ScNbSi4 [I4/mmm]
functional: GGA-PBEsol
near-Fermi-level density of states (DOS, window half-width ≈ 0.4 eV): 0.527 states/eV per atom

Ag4In7Bi [Amm2]
functional: r²SCAN
remark: doubtful
near-Fermi-level density of states (DOS, window half-width ≈ 0.4 eV): 0.352 states/eV per atom

MnS [I4/mmm]
functional: GGA-PBEsol
near-Fermi-level density of states (DOS, window half-width ≈ 0.4 eV): 0.627 states/eV per atom
DOS spin polarization near E_F: -21.12 %
highest spin moment of any atom: 3.821 Bohr magnetons
direction-averaged Drude plasma frequency: 6.345 eV
Drude ħω_p (ab-plane component): 6.356 eV
Drude ħω_p (c-axis component): 6.323 eV
experiment: MnS (Fm-3m): ordered moment = 4.54 μB (powder, for Mn, 4.2 K, neutron diffraction)

monoclinic Ge5C3 [Cm, no. 8]
functional: r²SCAN
near-Fermi-level density of states (DOS, window half-width ≈ 0.4 eV): 0.117 states/eV per atom

hexagonal TaNbCo6 [P-6m2, no. 187], point defect H_i^{0}, 24-atom cell
functional: r²SCAN
near-Fermi-level density of states (DOS, window half-width ≈ 0.4 eV): 0.816 states/eV per atom

tetragonal FeCoNi2 [P4mm, no. 99]
functional: GGA-PBEsol
near-Fermi-level density of states (DOS, window half-width ≈ 0.4 eV): 1.112 states/eV per atom
DOS spin polarization near E_F: -49.86 %
highest spin moment of any atom: 2.484 Bohr magnetons

rhombohedral RuCo2Ni2 [R-3m, no. 166], point defect Mn_Ni, 25% Mn
functional: GGA-PBE
near-Fermi-level density of states (DOS, window half-width ≈ 0.4 eV): 1.333 states/eV per atom
DOS spin polarization near E_F: -35.01 %
total spin moment per cell: 7.833 Bohr magnetons
highest spin moment of any atom: 1.778 Bohr magnetons

AlGaCO [Pm]
functional: r²SCAN+D3(BJ)
near-Fermi-level density of states (DOS, window half-width ≈ 0.4 eV): 0.087 states/eV per atom

hexagonal Nb5C2N3 [P-6m2, no. 187], point defect Cl_C, 1 in 8
functional: GGA-PBE
near-Fermi-level density of states (DOS, window half-width ≈ 0.4 eV): 0.343 states/eV per atom

rhombohedral TiTaC2 [R-3m, no. 166], point defect N_i^{0}, 28-atom cell
functional: GGA-PBE
near-Fermi-level density of states (DOS, window half-width ≈ 0.4 eV): 0.276 states/eV per atom

monoclinic WMoC [P21/c, no. 14]
functional: DFT-LDA
near-Fermi-level density of states (DOS, window half-width ≈ 0.4 eV): 0.515 states/eV per atom

trigonal Ga4Al2N5P [P3m1, no. 156], point defect v_Al^{0} (next to 1 N), 36-atom cell
functional: DFT-LDA
near-Fermi-level density of states (DOS, window half-width ≈ 0.4 eV): 0.057 states/eV per atom